Ge2FeTaO6 in P4/mmm by PBE (remark: doubtful: it includes the strain energy of another functional's geometry) → ΔH$_{f}$ -1.49 eV per atom
SnMoSe4 in P21/m by LDA (remark: doubtful: it includes the strain energy of another functional's geometry) → ΔH$_{f}$ -0.36 eV per atom
In8Te2Se3S3 in Cm by PBEsol+D3(BJ) (remark: doubtful: it includes the strain energy of another functional's geometry) → ΔH$_{f}$ -0.41 eV per atom
SnSi2Ge3 in Cm by PBEsol → ΔH$_{f}$ 0.06 eV per atom
Na2NiCrF7 in Imma by PBE+U → ΔH$_{f}$ -2.89 eV per atom
AgCo in P3m1 by PBEsol → ΔH$_{f}$ 0.26 eV per atom
barium carbide (Ba$_{2}$C) in R-3m by PBE+D3(BJ) → ΔH$_{f}$ 0.50 eV per atom
GeSb$_{2}$S$_{4}$ in I-4m2 by r2SCAN+rVV10 (remark: doubtful: it includes the strain energy of another functional's geometry) → ΔH$_{f}$ -0.22 eV per atom
TaMoSe2Te2 in P-6m2 by LDA (remark: doubtful: it includes the strain energy of another functional's geometry) → ΔH$_{f}$ -0.44 eV per atom
barium dioxide (BaO$_{2}$) in Pnma by SCAN → ΔH$_{f}$ -2.16 eV per atom; vs measured: BaO2 (I4/mmm): formation enthalpy -2.191 eV/atom (298 K, Kubaschewski thermochemical tables)
cadmium mercury beryllium sulfide (CdHgBe$_{2}$S$_{4}$) in P3m1 by optB88-vdW → ΔH$_{f}$ -0.76 eV per atom
potassium gallium niobium oxide (K$_{8}$GaNbO$_{8}$) in C2/m by r²SCAN (remark: doubtful: it includes the strain energy of another functional's geometry) → ΔH$_{f}$ -1.60 eV per atom
AgIn2 in C2/m by PBEsol → ΔH$_{f}$ 0.03 eV per atom
zinc nickel oxide (ZnNiO$_{2}$) in R-3m by PBE → ΔH$_{f}$ -0.90 eV per atom
ReAsF in P-6m2 by r2SCAN+rVV10 (remark: doubtful: it includes the strain energy of another functional's geometry) → ΔH$_{f}$ -0.18 eV per atom
scandium aluminum nitride (ScAlN$_{2}$) in R-3m by WC → ΔH$_{f}$ -1.64 eV per atom
intermetallic RuCuAl$_{4}$ in Cmmm by PBEsol → ΔH$_{f}$ -0.35 eV per atom
intermetallic AuAg$_{3}$In$_{3}$Ga in Amm2 by PW91 (remark: doubtful: it includes the strain energy of another functional's geometry) → ΔH$_{f}$ -0.03 eV per atom
RuSi in P63/mmc, started as wurtzite by PBEsol → ΔH$_{f}$ 0.00 eV per atom; vs measured: RuSi (phase not stated): formation enthalpy -15.9 kcal/mol (298 K)
intermetallic Fe$_{2}$Co$_{4}$InAl in R-3m by SCAN (remark: doubtful: it includes the strain energy of another functional's geometry) → ΔH$_{f}$ -0.23 eV per atom
Mo$_{3}$Co$_{3}$SnGeSi$_{2}$ in Pm by PBEsol → ΔH$_{f}$ -0.15 eV per atom
Ge4SSe2Te in Pm by PBEsol (remark: doubtful: it includes the strain energy of another functional's geometry) → ΔH$_{f}$ -0.16 eV per atom
copper indium scandium oxide (Cu$_{2}$InScO$_{4}$) in P-3m1 by LDA → ΔH$_{f}$ -2.04 eV per atom
lead tin selenide (PbSn$_{2}$Se$_{3}$) in P-3m1 by PET-MAD-S 1.6 (machine-learned potential) → ΔH$_{f}$ -0.51 eV per atom